[HSEsol+SOC] VNiGe (No. 11), (010) surface plane, 4.0 Å thin film: theoretical band gap = 0.0 eV
[HSEsol] GeO2 (Pna21), (010) surface, 10.8 Å film: theoretical band gap = 4.0 eV [experiment: bulk GeO2 (rutile, P42/mnm): band gap 4.68 eV]
[HSEsol+SOC] BaSrCu2Si2, (11-20) film, about 8 Å thick, with La for the outermost Ba: theoretical band gap = 0.0 eV
[optB88-vdW] Zr4RuRh (No. 123), (101) surface plane, 15.6 Å thin film: theoretical band gap = 0.0 eV
[HSE06 hybrid DFT] YGe2NbO6 (No. 38), (010) surface plane, 9.3 Å thin film: theoretical band gap = 3.8 eV
[WC] TiCoGeSi (No. 31): theoretical band gap = 0.0 eV
[HSE06 hybrid DFT] Mg2AgGaS4 (No. 121): theoretical band gap = 3.3 eV
[r2SCAN meta-GGA] GdPtSi, (110) film, about 7 Å thick, with Au for the outermost Pt: theoretical band gap = 0.0 eV
[DFT (PBEsol)] magnesium hafnate (No. 148), (10-11) surface plane, 17.5 Å thin film: theoretical band gap = 3.7 eV
[HSE06 hybrid DFT] Mg5AgIn4 (No. 123): theoretical band gap = 0.0 eV
[HSE06 hybrid DFT] Rb4HfTe4 (No. 121), (110) surface plane, 15.7 Å thin film: theoretical band gap = 3.0 eV
[DSH] KRbAsOF5 (Imm2): theoretical band gap = 9.2 eV
[DFT (PBEsol)] Ag2InSe2S (Cc), (010) surface, 18.7 Å film: theoretical band gap = 0.0 eV
[HSE06 hybrid DFT] Sr5CaZn6 (No. 65), (100) surface plane, 8.0 Å thin film: theoretical band gap = 0.0 eV
[HSE06 hybrid DFT] Nb3WMo6 (No. 11), (010) surface plane, 6.7 Å thin film: theoretical band gap = 0.0 eV
[HSE06 hybrid DFT] La2AsSb, (110) thin film, slab thickness ca. 9 Å, Miller indices {100} referred to the underlying cubic lattice: theoretical band gap = 0.0 eV
[r²SCAN+SOC] BaPd2Ag4 (No. 139), (100) surface plane, 3.5 Å thin film: theoretical band gap = 0.0 eV
[N12] LaPd4Sn6, (001) film, about 10 Å thick (on the ordered crystal's own axes), with Pb for the outermost Sn: theoretical band gap = 0.0 eV
[HSE12] Ge2SSe (No. 14), ultrathin sheet, layer count 2: theoretical band gap = 2.1 eV [experiment: bulk Ge2SSe (alloy, Pnma): band gap 1.38 eV (polarised absorption and photoreflectance)]
[HISS] ZrTiCoPd (No. 99), (110) surface plane, 6.3 Å thin film: theoretical band gap = 0.0 eV
[HSE06 hybrid DFT] Ti2V3Si4 (No. 14), (100) surface plane, 12.1 Å thin film: theoretical band gap = 0.0 eV
[vdW-DF3-opt1] RhCu5 (No. 123), (110) surface plane, 7.3 Å thin film: theoretical band gap = 0.0 eV
[DFT (PBEsol)] VSiO3, (001) thin film, thickness: approx. 10 Å, indexing: ordered cell, substitution: Se for outermost O: theoretical band gap = 0.0 eV
[mBJ] ZnY2GeN4 (No. 42): theoretical band gap = 2.2 eV
[PBEsol+DMFT] BaRhPdSb2 (P4/nmm), (100) surface, 4.7 Å film: theoretical band gap = 0.0 eV
[HSE06 hybrid DFT] HfZr2TiS2O6 (C2): theoretical band gap = 2.4 eV
[HISS] MgAl2GeO6 (C2/c), (001) surface, 10.0 Å film: theoretical band gap = 5.4 eV
[HISS] Mg2Cd2HgS5 (Cm), (010) surface, 6.1 Å film: theoretical band gap = 3.4 eV
[HISS] Y2Pd2In (No. 127), (100) surface plane, 7.7 Å thin film: theoretical band gap = 0.0 eV
[HSE03] VMo4 (No. 12): theoretical band gap = 0.0 eV
[HSE06 hybrid DFT] Cu5Al, (10-10) film, about 8 Å thick ({11-20} on the underlying hexagonal axes), with Ag for the outermost Cu: theoretical band gap = 0.0 eV
[HSE06 hybrid DFT] Ta5Mn4Fe (No. 123): theoretical band gap = 0.0 eV